Computed values

vdW-DF-cx gives a neutral C-on-Al antisite (4-fold site) in rhombohedral Al4C3 [R-3m] (under -1.5% of biaxial strain in the (0001) plane, 28-atom cell) (remark: doubtful: the moment doesn't fit the electron count, so bands are partly filled on this k-mesh) a calculated widest gap near the Fermi level of 0.673 eV and a calculated gap between filled and empty levels of 0.000 eV. When undoped Al4C3 (R-3m) is measured, the band gap is 3.0 eV (approximate value). r²SCAN predicts that ordered Hf0.5Zr0.5C [R-3m] has a lattice constant a of 3.307 Å and a lattice constant c of 16.19 Å. PBE+D3(BJ) predicts that an atomically thin sheet of GaS (gallium monosulfide) [R-3m] (layer count 1) has a calculated band gap of 2.44 eV. Experimentally, GaS (3-layer polytype, R-3m) has a band gap of 2.55 eV (film, room-temperature photoluminescence). r²SCAN gives a W substitutional on Ta (WTa) in C2MoTa [Imm2] (12.5% W doping) a density of states within about 0.4 eV of the Fermi level of 0.467 states/eV per atom. SevenNet-0 (machine-learned potential) gives the (110) face of white tin (elemental tin) (thickness t = 10.3 Å) a surface energy of 0.38 J/m². Experimentally, Sn (I41/amd) has a mean surface energy of 0.685 J/m² (solid-vapour, at the melting point). PET-OMat-S (machine-learned potential) gives the (001) C49 zirconium disilicide surface (thickness t = 7.3 Å) a surface energy of 1.53 J/m². PBE+D3(BJ) predicts that an atomically thin sheet of MoReS4 [Pmma] (layer count 1) has a density of states within about 0.2 eV of the Fermi level of 0.505 states/eV per atom. LDA gives the (100) monoclinic cobalt monogermanide surface [C2/m] (thickness t = 5.7 Å) a work function of 4.28 eV.